DFT results

Calculations on Sn6Cu2Ag3Co [P-3m1, No. 164] with GGA-PBEsol yield a unit-cell parameter a of 4.150 Å, a lattice parameter c of 16.02 Å, a calculated density of 8.492 g cm⁻³ and a mean distance to the closest neighbouring atom of 2.639 Å. With DFT-LDA, we obtain for CuCo [R-3m, No. 166] an average DOS within approximately ±0.2 eV of the Fermi level of 1.018 states/eV per atom, an average Fermi velocity of 3.395 10⁵ m/s, a spin polarization around the Fermi energy of -65.90 % and a maximum atom-resolved spin moment of 1.565 μB. Calculations on L12 Pd3La [Pm-3m, No. 221] (-3% (001) biaxial strain, out-of-plane dimension fixed) with GGA-PBEsol (remark: doubtful) yield an average DOS within approximately ±0.2 eV of the Fermi level of 0.230 states/eV per atom. With DFT-LDA, we obtain for KNbO3 [Pm-3m] (on the lattice of AgNbO3) a lowest q = 0 optical phonon frequency ν_opt (minus sign if imaginary) of -105.6 1/cm. With PET-OMat-S (machine-learned potential), we obtain for an atomically thin sheet of lithium bromide (LiBr) (biaxial in-plane strain ε = +1.6%) an E_strain of 1.868 meV/atom and an average in-plane stress (tensile positive) of 0.452 N/m. Calculations on PbLa3 [Pm-3m, No. 221] with PET-OMat-S (machine-learned potential) yield a lowest q = 0 optical phonon frequency ν_opt (minus sign if imaginary) of 68.53 1/cm. With GGA-PBEsol, we obtain for HfSiO4 [F-43m] a cell volume per atom of 23.0 Å^3/atom. Experiment gives HfSiO4 (I41/amd) a volume of 10.73 Å³/atom (diffraction). With revPBE, we obtain for CuNiAl3 [P3m1] (on the lattice of PtNiAl3) an average DOS within approximately ±0.2 eV of the Fermi level of 0.210 states/eV per atom. With PW91, we obtain for PtPdAuCd [P2/m] (+3% biaxial strain in the (001) plane, other dimensions held) a computed band-gap energy of 0.00 eV. With GFN1-xTB (tight binding), we obtain for Ga2AlAs3 [P3m1] (P3m1 order with 33% unlike pairs) an energy per atom referenced to the P3m1-ordered phase with 17% unlike pairs of -8.268 meV/atom. Calculations on NiCo4Y [P-6m2, No. 187] with GGA-PBE yield a ΔH_f of -0.14 eV atom⁻¹. With GGA-PBEsol, we obtain for an atomically thin sheet of zirconium(IV) selenide (ZrSe2) (in-plane uniaxial ε = +6%, ⊥ shortest lattice translation, other dimensions kept constant) an IP of 5.62 eV.